Calculated properties

compound  space group  method  result  lab value
cubic calcium titanate  -  r2SCAN shifted to the HSE06 gap  refractive index n (λ → ∞) 2.21; optical permittivity ε_opt 4.90; RI at 589 nm 2.30; Abbe value 20; lowest photon energy with direct absorption coefficient α_dir ≥ 1 μm⁻¹ 3.93 eV; computed absorption onset relative to the band gap 0.52 eV  CaTiO3 (Pnma): electronic permittivity 5.7 (single crystal, infrared reflectivity fit); CaTiO3 (perovskite, Pnma): refractive index 2.34 (natural mineral)
Al1 Ba2 Sc1 Te5  Cmc2_1  r2SCAN+rVV10 shifted to the HSE06 gap  refractive index n (λ → ∞) 2.67; optical permittivity ε_opt 7.14; RI at 589 nm 3.07; optical birefringence (λ → ∞) 0.072; birefringence at 589 nm 0.216; lowest photon energy with direct absorption coefficient α_dir ≥ 1 μm⁻¹ 2.05 eV  -
F4 Pu2 Se1  R-3m  r2SCAN shifted to the HSE06 gap  refractive index n (λ → ∞) 2.07; optical permittivity ε_opt 4.29; RI at 589 nm 2.17; optical birefringence (λ → ∞) 0.027; birefringence at 589 nm 0.029; lowest photon energy with direct absorption coefficient α_dir ≥ 1 μm⁻¹ 2.33 eV  -
F3 Sn1  P4_2/mcm  r2SCAN shifted to the HSE06 gap  refractive index n (λ → ∞) 1.69; optical permittivity ε_opt 2.86; RI at 589 nm 1.73; optical birefringence (λ → ∞) 0.015; birefringence at 589 nm 0.015; Abbe value 25  -
Ba7 Br2 Cl12  P-6  r2SCAN+rVV10 shifted to the HSE06 gap  refractive index n (λ → ∞) 1.78; optical permittivity ε_opt 3.18; RI at 589 nm 1.81; optical birefringence (λ → ∞) 0.010; birefringence at 589 nm 0.010; Abbe value 42  -
Ac1 Mn1 O6 Tl2  P1  r2SCAN shifted to the HSE06 gap  refractive index n (λ → ∞) 2.30; optical permittivity ε_opt 5.29; RI at 589 nm 2.42; optical birefringence (λ → ∞) 0.140; birefringence at 589 nm 0.235; lowest photon energy with direct absorption coefficient α_dir ≥ 1 μm⁻¹ 1.68 eV  -
C2H8Li2N10O3  P-1  r2SCAN+rVV10 shifted to the HSE06 gap  refractive index n (λ → ∞) 1.66; optical permittivity ε_opt 2.74; RI at 589 nm 1.68; optical birefringence (λ → ∞) 0.190; birefringence at 589 nm 0.202; Abbe value 40  -
F6 Mo1 Pu1  C2/m  r2SCAN+U shifted to the HSE06 gap  refractive index n (λ → ∞) 1.62; optical permittivity ε_opt 2.63; RI at 589 nm 1.64; optical birefringence (λ → ∞) 0.050; birefringence at 589 nm 0.052; Abbe value 59  -